| crystal | symmetry | system | functional | remark | result | experiment |
|---|---|---|---|---|---|---|
| hexagonal BaPtCd | P$\bar{6}$m2 | - | PBE | - | ΔE$_{f}$ -0.6 eV atom⁻¹ | - |
| Cd3SeTe2 | P3m1 | at 1.5 GPa | PBE+D3 | - | V/N 32 A^3/atom | - |
| trigonal titanium dioxide | P3$_{1}$21 | biaxially strained by +3.6% in the (0001) plane, cell otherwise fixed | PBEsol | - | strain energy 24.32 meV/atom; average in-plane stress (tensile positive) 5.579 GPa | - |
| Ba3CdF8 | Pm | - | PBEsol | - | ΔE$_{f}$ -3.4 eV atom⁻¹ | - |
| MnZn | Pm-3m | +1% biaxial strain in the (110) plane | PBEsol | doubtful | spin polarization near E$_{F}$ -42.11 % | - |
| tetragonal RbCuO | I4/mmm | I4/m before relaxation | PBEsol | - | V/N 21 A^3/atom | volume = 22.04 Å³/atom (diffraction) |
| trigonal HfZr$_{2}$O$_{6}$ | P$\bar{3}$m1 | under 4 GPa | GLLB-SC | doubtful | electron effective mass 1.16 m_e | - |
| hexagonal Sc$_{2}$In | P6$_{3}$/mmc | (10$\bar{1}$0) biaxial strain, ε = -1.2% | r2SCAN | - | lattice parameter c 6.213 Å; volumetric mass density 4.981 g/cm^3; average nearest-neighbor distance ⟨d$_{NN}$⟩ 2.970 Å; shortest bond length from In to its first coordination sphere 2.902 Å; maximum first-shell bond length around indium 3.342 Å; out-of-plane strain normal to (10$\bar{1}$0) 0.882 % | unstrained Sc2In (P63/mmc): a = 5.05, c = 6.3 Å (powder) |
| trigonal InGa$_{2}$As$_{2}$Sb | P3m1 | - | PBE+D3(BJ) | doubtful | elastic constant C$_{44}$ 24.01 GPa; Poisson's ratio (Voigt–Reuss–Hill average) 0.273; empirically estimated Vickers hardness 4.257 GPa; isotropic aggregate V$_{P}$ 4.120 km/s; transverse acoustic velocity v$_{T}$ in polycrystalline form 2.303 km/s; Debye characteristic temperature from elastic data 253.2 K | - |
| monoclinic Ga$_{2}$PAs | C2 | in the In$_{2}$PAs lattice | PBE | - | min. optical phonon freq. at Γ (imag. as negative) 75.12 cm⁻¹ | - |
| Cs2PbO3 | Cmcm | +3% biaxial strain in the (001) plane, other dimensions held | PBEsol | - | electron effective mass 0.43 m_e | - |
| monoclinic GeC$_{3}$O$_{8}$ | C2 | (001) biaxial strain, ε = +3% | GLLB-SC | - | hole effective mass m$_{h}$* harmonically averaged over directions 2.342 m_e | - |
| triclinic silica | P1 | (001) biaxial strain, ε = -1.2% | Vashishta (force field) | - | strain energy 0.782 meV/atom; average in-plane stress (tensile positive) -0.626 GPa | - |
| hexagonal TaNb$_{4}$N$_{5}$ | P$\bar{6}$m2 | - | PBEsol | - | ΔE$_{f}$ -1.4 eV atom⁻¹ | - |
| InTe | P63/mmc | - | HSE06 | - | calculated minimum direct band gap 0.847 eV | InTe (P63/mmc): band gap = 1.8 eV (film, 2 layers, scanning tunnelling spectroscopy) |
| NaCl-type lithium iodide | - | - | revPBE+D3(BJ) | - | V/N 25 A^3/atom | volume = 27.00 Å³/atom (diffraction) |
| Al3InAs4 | P-43m | - | PBE | - | V/N 25 A^3/atom | - |
| orthorhombic Ba$_{2}$LaMn$_{4}$O$_{8}$ | Cmmm | - | PBE+U | - | total magnetic moment per atom 1.2 μ_B/atom | - |
| hexagonal hafnium ditelluride | P6$_{3}$mc | - | PBE+D3(BJ) | - | incompressibility 30 GPa | - |
| NbMoPt4Si6 | Pm | -1.5% uniaxial strain along [010] | MACE-MPA-0 (machine-learned potential) | - | strain energy 1.772 meV/atom; uniaxial stress (tension positive) -2.531 GPa | - |
| beta-lead fluoride | - | - | PBE | - | V/N 18 A^3/atom | volume = 17.46 Å³/atom (diffraction) |
| tetragonal LuBa$_{2}$Cu$_{3}$O$_{6}$ | P4/mmm | (110) biaxial strain, ε = +1% | r2SCAN | - | a-axis lattice constant 3.832 Å; lattice parameter c 12.05 Å; volumetric mass density 6.910 g/cm^3; average nearest-neighbor distance ⟨d$_{NN}$⟩ 2.067 Å; shortest bond length from Cu to its first coordination sphere 1.799 Å; maximum first-shell bond length around copper 1.922 Å | unstrained LuBa2Cu3O6 (P4/mmm): a = 3.84, c = 11.841 Å (diffraction) |
| rhombohedral GaScO$_{3}$ | R3m | - | PBEsol | without LO-TO splitting | highest phonon wavenumber at q = 0 (without LO–TO splitting) 720 cm⁻¹ | - |
| trigonal ZrSi$_{3}$O$_{8}$ | P3 | uniaxial strain ε = +1.6% along [0001] | r2SCAN | - | calculated minimum direct band gap 5.546 eV | - |
| trigonal Ga$_{4}$TeSe$_{3}$ | P3m1 | uniaxial strain ε = +0.75% along [1$\bar{1}$00] | HSE06@PBE | - | calculated minimum direct band gap 1.019 eV | - |
| rock-salt lead selenide | Fm$\bar{3}$m | (001) biaxial strain, ε = -2% | PET-MAD-S 1.6 (machine-learned potential) | - | min. optical phonon freq. at Γ (imag. as negative) 46.55 cm⁻¹ | - |
| trigonal Cd$_{4}$S$_{3}$Te | P3m1 | biaxially strained by -3.6% in the (0001) plane, cell otherwise fixed | r2SCAN | without LO-TO splitting | highest phonon wavenumber at q = 0 (without LO–TO splitting) 320 cm⁻¹ | - |
| orthorhombic Ru$_{2}$Ni$_{3}$Sn$_{2}$ | Pnma | - | PBE | - | total magnetic moment per atom 0.0 μ_B/atom | - |
| rhombohedral B$_{2}$CS | R3m | - | HSE06@PBE | - | calculated E$_{g}$ 1.8 eV | - |
| Nb3CN2 | C2/m | - | r2SCAN | - | ΔE$_{f}$ -1.0 eV atom⁻¹ | - |
| hexagonal Pt$_{4}$InGa | P$\bar{6}$m2 | in the Ni$_{4}$InGa lattice | LDA | - | average nearest-neighbor distance ⟨d$_{NN}$⟩ 2.394 Å; mean radius of the first coordination shell around the platinum site 2.603 Å | - |
| rhombohedral Sn$_{3}$Ge$_{2}$C$_{9}$ | R3m | - | PET-OMat-S (machine-learned potential) | without LO-TO splitting | highest phonon wavenumber at q = 0 (without LO–TO splitting) 1201 cm⁻¹ | - |